Calculated properties

According to hybrid DFT (HSE06), Cs3Au2I in Immm (remark: without LO-TO splitting) has a highest-frequency Γ mode without LO–TO splitting of 71 cm^-1.
At the MACE-MPA-0 (machine-learned potential) level, A15 AuTa₃ (remark: without LO-TO splitting) shows a highest-frequency Γ mode without LO–TO splitting of 88 cm^-1.
At the rVV10 level, massicot (PbO) (remark: without LO-TO splitting) shows a highest-frequency Γ mode without LO–TO splitting of 392 cm^-1.
According to DFT (r2SCAN), GaIn₃N₂Sb₂ in #12 (remark: without LO-TO splitting) has a highest-frequency Γ mode without LO–TO splitting of 428 cm^-1.
According to DFT (r2SCAN), SrBaSeSO₈ in #156 (remark: without LO-TO splitting) has a highest-frequency Γ mode without LO–TO splitting of 1161 cm^-1.
At the DFT (PBEsol) level, NbMoSi in Ima2 (remark: without LO-TO splitting) shows a highest-frequency Γ mode without LO–TO splitting of 449 cm^-1.
According to DFT (PBEsol), Ag3H2F in Immm (at 1.5 GPa) (remark: without LO-TO splitting) has a highest-frequency Γ mode without LO–TO splitting of 854 cm^-1.
At the DFT (PBEsol) level, AlZnBO₄ in #82 (under 4 GPa) (remark: without LO-TO splitting) shows a highest-frequency Γ mode without LO–TO splitting of 957 cm^-1.
At the DFT (PBEsol) level, CuAgHgSnSe2Te2 in C2 (+1.6% biaxial strain in the (010) plane, other dimensions held) (remark: without LO-TO splitting) shows a highest-frequency Γ mode without LO–TO splitting of 191 cm^-1.
At the DFT (r2SCAN) level, SnAg₃F₇ in #8 (remark: without LO-TO splitting) shows a highest-frequency Γ mode without LO–TO splitting of 529 cm^-1.
According to PET-OMat-S (machine-learned potential), Cd₅S₄Se in #160 (under 6 GPa) (remark: without LO-TO splitting) has a highest-frequency Γ mode without LO–TO splitting of 319 cm^-1.
At the DFT (PBEsol) level, HgNaCsTe₂ in #119 (remark: without LO-TO splitting) shows a highest-frequency Γ mode without LO–TO splitting of 198 cm^-1.
According to DFT (r2SCAN), Cd3SeTe2 in Imm2 (remark: without LO-TO splitting) has a highest-frequency Γ mode without LO–TO splitting of 176 cm^-1.
According to DFT (PBEsol), W₃Ti in #225 (remark: without LO-TO splitting) has a highest-frequency Γ mode without LO–TO splitting of 296 cm^-1.
According to PET-MAD-S 1.6 (machine-learned potential), Mo₂SbP in #31 (remark: without LO-TO splitting) has a highest-frequency Γ mode without LO–TO splitting of 377 cm^-1.
According to DFT (PBEsol), RhMo₃ in #223 (remark: without LO-TO splitting) has a highest-frequency Γ mode without LO–TO splitting of 274 cm^-1.
According to MACE-MPA-0 (machine-learned potential), TaTi₂Ge₃ in #10 (remark: without LO-TO splitting) has a highest-frequency Γ mode without LO–TO splitting of 244 cm^-1.
At the hybrid DFT (HSE06) level, Zn₂Cu₂SrBa in #164 (remark: without LO-TO splitting) shows a highest-frequency Γ mode without LO–TO splitting of 132 cm^-1.
According to DFT (PBEsol), PtBa₃O₄ in #139 ((001)-plane biaxial strain: -0.5%) (remark: without LO-TO splitting) has a highest-frequency Γ mode without LO–TO splitting of 640 cm^-1.
According to AM05, AlLaF₆ in #225 (remark: without LO-TO splitting) has a highest-frequency Γ mode without LO–TO splitting of 613 cm^-1.
According to DFT (PBEsol), Co2C in Pnnm (+2.4% uniaxial strain along [100], other dimensions held) (remark: without LO-TO splitting) has a highest-frequency Γ mode without LO–TO splitting of 695 cm^-1.
At the SevenNet-0+D3(BJ) (machine-learned potential) level, GaSeI in #11 (remark: without LO-TO splitting) shows a highest-frequency Γ mode without LO–TO splitting of 266 cm^-1.
According to DFT (r2SCAN), Zn₃Ca₂Se₅ in #160 (remark: without LO-TO splitting) has a highest-frequency Γ mode without LO–TO splitting of 281 cm^-1.
According to DFT (r2SCAN), A15 SnV₃ in #223 ([110] axis strained by -1.5%, remaining dimensions unchanged) (remark: without LO-TO splitting) has a highest-frequency Γ mode without LO–TO splitting of 275 cm^-1.
At the DFT (r2SCAN) level, ScBa₂O₃ in #71 (uniaxial [001] strain of -0.75%) (remark: without LO-TO splitting) shows a highest-frequency Γ mode without LO–TO splitting of 466 cm^-1.
At the PET-OMat-S (machine-learned potential) level, InRhIrTi in #119 (remark: without LO-TO splitting) shows a highest-frequency Γ mode without LO–TO splitting of 233 cm^-1.
At the DFT (r2SCAN) level, Cd₂MgSTe₂ in #5 (remark: doubtful; without LO-TO splitting) shows a highest-frequency Γ mode without LO–TO splitting of 296 cm^-1.
According to r2SCAN+D3(BJ), alpha-N in #205 (remark: without LO-TO splitting) has a highest-frequency Γ mode without LO–TO splitting of 2416 cm^-1. Experimentally, it has a highest zone-centre phonon of 2328 cm⁻¹ (Raman).
At the hybrid DFT (HSE06) level, InLaSeS in #6 (remark: without LO-TO splitting) shows a highest-frequency Γ mode without LO–TO splitting of 205 cm^-1.
According to DFT (r2SCAN), Pb₃Se₄ in #55 (remark: without LO-TO splitting) has a highest-frequency Γ mode without LO–TO splitting of 162 cm^-1.
At the DFT (LDA) level, SnSe in #156 ((0001)-plane biaxial strain: -2.4%) (remark: doubtful: it relaxed to a cell whose proportions differ from the given one's by over 8%; without LO-TO splitting) shows a highest-frequency Γ mode without LO–TO splitting of 172 cm^-1.
At the PET-OMat-S (machine-learned potential) level, Ag₂BaTe₂ in #164 (remark: without LO-TO splitting) shows a highest-frequency Γ mode without LO–TO splitting of 113 cm^-1.